Calculated properties

Calculations on HgZnS2 (P63mc) with Stillinger-Weber (force field) yield a volume of 22 Å³/atom.
With PET-OMAD-S (machine-learned potential), we obtain for InGa2PAs2 (Imm2) a volume of 24 Å³/atom.
With DFT (PBEsol), we obtain for copper aluminium ditelluride (P3m1) (under biaxial strain of -2% in the (0001) plane) a volume of 26 Å³/atom.
Calculations on EuGe2-type calcium disilicide (P-3m1) with DFT (PBEsol) yield a volume of 21 Å³/atom. Experiment gives it a volume of 22.25 Å³/atom (diffraction).
With MACE-MPA-0 (machine-learned potential), we obtain for ordered W0.5Mo0.5O3 (Imma) (+1.5% [010] uniaxial strain) a volume of 15 Å³/atom.
Calculations on ordered GaP0.4As0.6 (R3m) with PET-OMat-S (machine-learned potential) yield a volume of 23 Å³/atom.
With DFT (PBEsol), we obtain for ScCdInO4 (R3m) (-3% biaxial strain in the (11-20) plane) a volume of 13 Å³/atom.
With LAK, we obtain for Hf1 Mo1 N2 (P-6m2) (at 9 GPa) a volume of 11 Å³/atom.
Calculations on Cl1 Hf2 P1 Si2 (P4mm) with revPBE yield a volume of 17 Å³/atom.
With DFT (PBEsol), we obtain for trirutile Ta2VO6 (spin-polarized, FM) a volume of 11 Å³/atom. As measured, Ta2VO6 (P42/mnm) has a volume of 11.05 Å³/atom (diffraction).
Calculations on ordered Ga0.5Al0.5P (P3m1) (at 5 GPa) with RPBE yield a volume of 20 Å³/atom.
Calculations on GeBiSbTe4 (C2/m) (-2% biaxial strain in the (001) plane) with DFT (PBE) yield a volume of 31 Å³/atom.